Computed values

* Cd₂Mg₂KAs₃ (R3̄m): GGA-PBEsol (remark: without LO-TO splitting) highest phonon wavenumber at q = 0 (without LO–TO splitting) 331 cm^-1
* InMo₃ (P4/mmm), lattice fixed to that of Ta₃In: optB88-vdW theoretical band gap 0.00 eV
* CuCNTe (R3m): WC formation energy from the elements 0.49 eV/atom
* Ca2BiSbO6 (R-3), on the lattice of Ba2BiSbO6: HSE theoretical band gap 3.32 eV
* InLi₂RbBr₅Cl (P1), at 1 GPa: r²SCAN first-shell Rb bond distance (max.) 3.413 Å, volume change -6.170 %
* Ni₂YBaSi₂ (P4mm): GGA-PBEsol incompressibility 45 GPa
* Ni₂Zr₂GeSi (P4mm), lattice fixed to that of Nb₂Ni₂GeSi: r²SCAN+rVV10 DOS within ~0.2 eV of E_F 0.558 states/eV per atom
* SnTeSe4 (C2/m): PET-OMat-S+D3(BJ) (machine-learned potential) lowest zone-center optical phonon frequency (negative if imaginary) 50.73 cm^-1
* Li₂NaF₃ (I4/mmm): r²SCAN D_calc 2.493 g cm⁻³, mean nearest-neighbor separation 1.976 Å, lattice parameter along the a axis 3.624 Å, lattice parameter c 9.524 Å, average Na-site bond length (22 nearest neighbors) 2.966 Å
* Ga₃InP₂As₂ (R3m): r²SCAN mean atomic volume 22.8 Å³/atom
* Nb2SnS6 (P-3m1): DFT-LDA (remark: doubtful: it includes the strain energy of another functional's geometry) formation energy from the elements -0.93 eV/atom
* wurtzite GaN (P63mc), +2% biaxial strain in the (10-10) plane: HSE theoretical band gap 2.83 eV [experiment: unstrained GaN (P63mc): band gap 3.4 eV (bulk)]
* AuSc₂Ga (Fm3̄m): HSE (remark: doubtful) Fermi-surface average of v_F 5.388 10⁵ m/s
* TiTaSi2 (P2/m): GGA-PBEsol lowest zone-center optical phonon frequency (negative if imaginary) -59.34 cm^-1
* BaSe₂S (P4̄2₁m): PET-OMat-S (machine-learned potential) incompressibility 30 GPa
* ZnAgPO₄ (I4̄), (001)-plane biaxial strain: -0.8%: PBEsol+U mean atomic volume 14.0 Å³/atom [experiment: unstrained ZnAgPO4 (P21/c): volume 14.08 Å³/atom (296 K, diffraction)]
* SnHfSe₂Te₂ (P3̄m1): DFT-LDA formation energy from the elements -0.59 eV/atom
* Ir₂CaAs₂ (I4/mmm): AM05 DOS within ~0.2 eV of E_F 0.405 states/eV per atom
* Ti₄Sc₄Si₃Ge (I4mm): r²SCAN mean atomic volume 18.2 Å³/atom
* La₂AsTe (R3̄m): SevenNet-l3i5 (machine-learned potential) VRH shear modulus G 24.42 GPa, modulus of elasticity (Hill average) 63.90 GPa, elastic modulus C11 88.30 GPa, elastic modulus C12 33.70 GPa, elastic modulus C13 45.45 GPa, elastic modulus C33 73.94 GPa
* CuRu₃Si₂ (P4/mmm): GGA-PBEsol elastic modulus C33 356.2 GPa, elastic modulus C44 112.8 GPa, direction-averaged ω_p 5.886 eV, ab-plane unscreened plasma frequency 6.709 eV, ω_p ∥ c 3.731 eV, (ρλ)_avg over directions 7.774 10⁻¹⁶ Ω m²
* Fe₂LaSiP (I4mm): SevenNet-l3i5 (machine-learned potential) mean atomic volume 15.9 Å³/atom
* AlCu₂Pt (P4/mmm): MACE-MPA-0 (machine-learned potential) VRH shear modulus G 59.53 GPa, modulus of elasticity (Hill average) 159.7 GPa, max. Γ phonon freq. (computed cell) 288.1 cm^-1, Poisson's ratio (Voigt–Reuss–Hill average) 0.342
* Na₄Br₃Cl (Pm3̄m): GGA-PBEsol max. Γ phonon freq. (computed cell) 164.8 cm^-1, alloy formation enthalpy from the Fm3̄m parent compounds NaBr and NaCl 8.267 meV/atom
* PdIn (P6₃/mmc), lattice fixed to that of InCu: GGA-PBEsol (remark: without LO-TO splitting) highest phonon wavenumber at q = 0 (without LO–TO splitting) 360 cm^-1
* CoW (Pm-3m): DFT-LDA (remark: not the ground state; doubtful) mean atomic volume 12.7 Å³/atom
* Al₂CuKSe₄ (I4̄): GGA-PBEsol (remark: doubtful) relative permittivity ε_r (electronic contribution, averaged over directions) 7.056, directionally averaged long-wavelength refractive index 2.656
* PtCdAgZn (P4mm): HSE03+SOC (remark: doubtful: it relaxed to a cell whose proportions differ from the given one's by over 8%) DOS within ~0.2 eV of E_F 0.271 states/eV per atom, Fermi-surface average of v_F 9.821 10⁵ m/s
* Zn₂Cd₂S₃Te (R3m), (0001)-plane biaxial strain: -3%: r²SCAN ε_zz (z normal to the (0001) plane) 2.118 %
* CdSb₂ (I4₁22): HSE (remark: without LO-TO splitting) highest phonon wavenumber at q = 0 (without LO–TO splitting) 183 cm^-1
* stannite HgCu₂GeS₄ (I4̄2m), (110)-plane biaxial strain: -1%: GGA-PBEsol mean atomic volume 19.2 Å³/atom [experiment: unstrained HgCu2GeS4 (I-42m): volume 19.84 Å³/atom (diffraction)]
* WMoSe₄ (P6̄m2): DD-r²SCANH theoretical band gap 1.34 eV [experiment: Mo0.5W0.5Se2 (monolayer, P63/mmc): optical gap 1.65 eV (monolayer, 12 K, photoluminescence)]